{"compound": "CdFeSTe", "space_group": "No. 47", "method": "DFT-PBEsol", "volume [A^3/atom]": 20.5}
{"compound": "TiCoNiSi6", "space_group": "No. 156", "method": "DFT-PBEsol", "volume [A^3/atom]": 13.9}
{"compound": "cerium hexaboride", "space_group": "No. 221", "method": "DFT-r2SCAN", "volume [A^3/atom]": 9.9, "measured": "volume = 10.14 Å³/atom (298 K, diffraction)"}
{"compound": "CaBeTiPb2", "space_group": "No. 129", "method": "PET-OMat-S (machine-learned potential)", "volume [A^3/atom]": 23.8}